Computed values

Al$_{4}$Ga$_{2}$P$_{3}$As$_{3}$ (No. 156) by HISS => theoretical widest gap near the Fermi level 2.237 eV, theoretical gap between filled and empty levels 2.237 eV
Bi$_{2}$Ba$_{4}$S (No. 12), neutral S self-interstitial (S$_{\mathrm{i}}$), supercell size: 28 atoms by HSE => theoretical widest gap near the Fermi level 0.770 eV, theoretical gap between filled and empty levels 0.770 eV
stannite CdCu$_{2}$GeSe$_{4}$, Cr replacing Ge (CrGe), 1 out of 5 by HSE => theoretical widest gap near the Fermi level 0.734 eV, theoretical gap between filled and empty levels 0.734 eV, net spin moment of the cell 2 μB, largest spin moment on one atom 2.858 μB; vs lab value: undoped CdCu2GeSe4 (α, stannite type, I-42m): band gap 1.2 eV
Al$_{3}$GaIn$_{4}$Sb$_{8}$ (No. 160) by HSE => theoretical widest gap near the Fermi level 0.661 eV, theoretical gap between filled and empty levels 0.661 eV
Ga$_{4}$Se$_{3}$S (No. 31), neutral vacancy on the Se sublattice (VSe) (site 2 of 3), supercell size: 32 atoms by r²SCAN+D3(BJ) => theoretical widest gap near the Fermi level 0.597 eV, theoretical gap between filled and empty levels 0.597 eV
HCuOF (No. 14), neutral vacancy on the F sublattice (VF), supercell size: 32 atoms by DFT-LDA (remark: doubtful: the run may have ended in a false, metastable or unconverged electronic or spin state) => theoretical widest gap near the Fermi level 1.639 eV, theoretical gap between filled and empty levels 0.000 eV
La2ZnVO6 (R-3), Al substituting for Zn, 1 in 4 by Hartree-Fock (remark: doubtful) => theoretical widest gap near the Fermi level 5.480 eV
NaAcFeH6 (P3m1) by DFT-LDA => theoretical widest gap near the Fermi level 0.535 eV, theoretical gap between filled and empty levels 0.535 eV
SnBi$_{2}$PbO$_{6}$ (No. 148), neutral Sn-on-Bi antisite defect (SnBi), supercell size: 40 atoms by AM05 (remark: doubtful: the cells may differ in a second way, such as a distortion that only some of them made, so their differences needn't come from the stated change) => theoretical widest gap near the Fermi level 1.528 eV
AlAgSe$_{2}$ (No. 115), Ge replacing Al (GeAl), 1 out of 8 by GGA-PBEsol => theoretical widest gap near the Fermi level 0.733 eV, theoretical gap between filled and empty levels 0.000 eV; vs lab value: undoped AlAgSe2 (I-42d): band gap 2.55 eV
rubidium bisulfide (R3m), Rb-site K, substitution level 1/12 by DD-RSH-CAM => theoretical widest gap near the Fermi level 6.115 eV, theoretical gap between filled and empty levels 6.115 eV
ZnCu$_{2}$SiS$_{2}$Te$_{2}$ (No. 5), Sb replacing Te (SbTe), 1 out of 8 by HSE => theoretical widest gap near the Fermi level 1.226 eV, theoretical gap between filled and empty levels 0.000 eV
In5Ga3Se5S3 (Cm), Cd substituting for In (site 3 of 5), 10% Cd by HSEsol (remark: doubtful) => theoretical widest gap near the Fermi level 0.811 eV, net spin moment of the cell 0.500 μB, largest spin moment on one atom 0.075 μB
Mg3VO4 (Pm-3m), neutral V vacancy, 32-atom cell by HSE (remark: doubtful) => theoretical widest gap near the Fermi level 1.546 eV
TiBaO$_{3}$ (No. 38), Ir replacing Ti (IrTi), 25% Ir doping by GGA-PBEsol => theoretical widest gap near the Fermi level 1.789 eV, theoretical gap between filled and empty levels 0.000 eV; vs lab value: undoped TiBaO3 (P4mm): band gap 3.3 eV
HfGeO$_{4}$ (No. 141), neutral vacancy on the O sublattice (VO), supercell size: 36 atoms by TM => theoretical widest gap near the Fermi level 3.133 eV, theoretical gap between filled and empty levels 3.133 eV